First-principles data

Task: estimate the r²SCAN+rVV10 result for trigonal Ag$_{2}$GeCl$_{6}$ (space group P$\bar{3}$1m, No. 162).
Answer: volume 22 Å³ per atom

Task: estimate the r2SCAN meta-GGA result for orthorhombic CdZn$_{2}$Sb$_{3}$ (space group Pnnm, No. 58).
Answer: volume 27 Å³ per atom

Task: estimate the r2SCAN meta-GGA result for Sc2ZnN (space group P4/nmm).
Answer: volume 15 Å³ per atom

Task: estimate the r2SCAN meta-GGA result for cubic Ca$_{3}$Co$_{4}$Ge$_{4}$ (space group I$\bar{4}$3m, No. 217).
Answer: volume 17 Å³ per atom

Task: estimate the r2SCAN meta-GGA result for tetragonal Be$_{2}$Si$_{2}$C$_{3}$ (space group P4$_{2}$/nmc, No. 137).
Answer: volume 9 Å³ per atom

Task: estimate the HSE06 hybrid DFT result for Be2Nb2O7 (space group C2/c).
Answer: volume 11 Å³ per atom

Q: What does vdW-DF3-opt2 give for hexagonal SiTe$_{2}$ (space group P6$_{3}$/mmc, No. 194)?
A: The volume is 26 Å³ per atom.

Q: What does r2SCAN meta-GGA give for orthorhombic PdGe (space group Cmcm, No. 63)?
A: The volume is 16 Å³ per atom.
When PdGe (Pnma) is measured, the volume is 15.75 Å³/atom (diffraction).

Task: estimate the r2SCAN meta-GGA result for monoclinic NiMn$_{5}$N$_{5}$ (space group C2/m, No. 12).
Answer: volume 10 Å³ per atom

Q: What does r²SCANh give for RaLaGaTiO6 (space group R3)?
A: The volume is 12 Å³ per atom.

Q: What does r2SCAN meta-GGA give for rhombohedral Mg$_{3}$B$_{4}$O (space group R$\bar{3}$m, No. 166)?
A: The volume is 10 Å³ per atom.

Q: What does r²SCAN+rVV10 give for rhombohedral Mg$_{3}$BiSb$_{5}$ (space group R3m, No. 160)?
A: The volume is 31 Å³ per atom.

Task: estimate the r²SCAN+rVV10 result for trigonal Nd$_{4}$O$_{5}$Se (space group P$\bar{3}$m1, No. 164).
Answer: volume 17 Å³ per atom

Q: What does r²SCAN+rVV10 give for orthorhombic Ca$_{3}$PbTe$_{4}$ (space group Pmmm, No. 47)?
A: The volume is 33 Å³ per atom.

Q: What does r2SCAN meta-GGA give for tetragonal CsCdIBr$_{2}$ (space group P4/mmm, No. 123)?
A: The volume is 37 Å³ per atom.

Q: What does r2SCAN meta-GGA give for cubic BaSrBiZnO$_{6}$ (space group F$\bar{4}$3m, No. 216)?
A: The volume is 14 Å³ per atom.